formula	symmetry	case	functional	remark	result	measured
Rh3P3I5F	P31m	-	PET-MAD-S 1.6+D3(BJ) (machine-learned potential)	-	bulk modulus K 38 GPa	-
Lu4Cu4O4SSe3	P4mm	-	PET-OMAD-S (machine-learned potential)	doubtful: it relaxed to a cell whose proportions differ from the given one's by over 8%	elastic stiffness coefficient c44 12.99 GPa; ν (Hill average) 0.355; longitudinal sound velocity v_l (polycrystalline) 3.681 km/s; isotropic aggregate V_S 1.743 km/s; Debye temperature from elastic wave velocities 236.3 K	-
CsNaMgO2	C2/c	-	r2SCAN	-	static k value 10.3	-
dinickel boride (Ni2B)	I4/mcm	at 3 GPa	PBEsol	-	lowest optical phonon frequency at Γ (imaginary shown as negative) 163.6 cm^-1	-
CaCu4As2	R-3m	-	optB88-vdW	doubtful: it includes the strain energy of another functional's geometry	heat of formation -0.35 eV atom⁻¹	-
HfWTi2Si4	Pmm2	-	HSE06	doubtful: it includes the strain energy of another functional's geometry	heat of formation -0.34 eV atom⁻¹	-
Nb2W4Mo3	P-3m1	-	PET-OMAD-S (machine-learned potential)	-	elastic stiffness coefficient c44 98.36 GPa; ν (Hill average) 0.337; longitudinal sound velocity v_l (polycrystalline) 5.162 km/s; isotropic aggregate V_S 2.561 km/s; Debye temperature from elastic wave velocities 340.1 K	-
Mg2NiN2	C2/m	-1.5% biaxial strain in the (001) plane	r2SCAN	-	lowest optical phonon frequency at Γ (imaginary shown as negative) 144.5 cm^-1	-
In4P3Sb	P-43m	-	r2SCAN	-	heat of formation -0.29 eV atom⁻¹	-
Pb3GeO8	R-3	-	rev-vdW-DF2	-	heat of formation -1.12 eV atom⁻¹	-
tetradymite-type Sb2SeTe2	-	+4.5% shear strain between [1-100] and [0001]	LDA	-	lowest optical phonon frequency at Γ (imaginary shown as negative) 46.58 cm^-1	-
LaBiIn2O6	Imm2	-	RS-DDH+SOC	-	calculated minimum vertical band gap 4.029 eV	-
CaIn2SnO6	R3	at 12 GPa	r2SCAN+SOC	-	cell volume per atom 12.2 Å^3/atom	-
LiPbIrH6	F-43m	-	LDA	-	heat of formation -0.27 eV atom⁻¹	-
CoCuGa2	I-4m2	-	r2SCAN	-	heat of formation -0.07 eV atom⁻¹	-
layered perovskite Sr2VO4	-	+3% biaxial strain in the (001) plane, other dimensions held	r2SCAN+SOC	-	calculated VBM–CBM gap 0.00 eV	Sr2VO4 (I4/mmm): band gap 0.2 eV (film, optical conductivity)
cubic CaTiO3	Pm-3m	-	HISS	-	cell volume per atom 11.2 Å^3/atom	CaTiO3 (Pnma): volume 11.18 Å³/atom (diffraction)
NbTi3Si2Ge2	Pmmm	-	MACE-MPA-0 (machine-learned potential)	without LO-TO splitting	ω_max(Γ) 332 cm^-1	-
HfTiMo2Si4	Pm	-	r2SCAN+rVV10	-	density of states N(E) averaged over approximately E_F ± 0.2 eV 0.422 states/eV per atom	-
VMoN2	P312	-	r2SCAN	-	density of states N(E) averaged over approximately E_F ± 0.4 eV 0.460 states/eV per atom	-
VPd7	Fm-3m	-	HSE06	-	net magnetic moment μ 0.14 μ_B/atom	-
CaGe2Zn2	I4/mmm	-	HSE06	-	heat of formation -0.34 eV atom⁻¹	-
YAl2CNO	R-3m	-	LDA	doubtful: the gap is so narrow that the bands may be inverted	harmonic average of the effective mass of holes over crystal directions 0.458 mₑ	-
ScRuCo2C	P4/mmm	-	HSE06	-	net magnetic moment μ 0.49 μ_B/atom	-
Ga2At3	I41/amd	-	PBEsol	-	ρ 7.345 g/cc; average distance from each atom to its closest neighbor 3.278 Å; lattice parameter a 6.505 Å; lattice parameter c 16.44 Å; average distance from the Ga site to its 11 nearest neighbors 3.650 Å	-
PdNi5	Cmmm	-	HSEsol	doubtful: the cell isn't fully relaxed	net magnetic moment μ 0.77 μ_B/atom	-
MgBi2O6	P-31m	-	r2SCAN0	-	calculated minimum vertical band gap 3.145 eV	MgBi2O6 (P42/mnm): band gap 1.8 eV (approximate, n-type conducting)
LaNi3Zn2	P6/mmm	-	BEEF-vdW	-	density of states N(E) averaged over approximately E_F ± 0.2 eV 0.545 states/eV per atom	-
TiPtAu2	Cmcm	-	PBEsol	-	bulk modulus K 200 GPa	-
Ti3Mg2	R-3m	-2.4% biaxial strain in the (0001) plane, other dimensions held	WC	-	density of states N(E) averaged over approximately E_F ± 0.2 eV 1.269 states/eV per atom; degree of spin polarisation around E_F 2.41 %; maximum atom-resolved spin moment 0.683 Bohr magnetons	-
B2 MnPd	Pm-3m	+2% biaxial strain in the (110) plane	r2SCAN+rVV10	not the ground state	calculated VBM–CBM gap 0.00 eV	unstrained MnPd (P4/mmm): band gap 0 eV (metallic, no gap)
ZrTaNbSi6	P2	-	PBEsol	-	bulk modulus K 175 GPa	-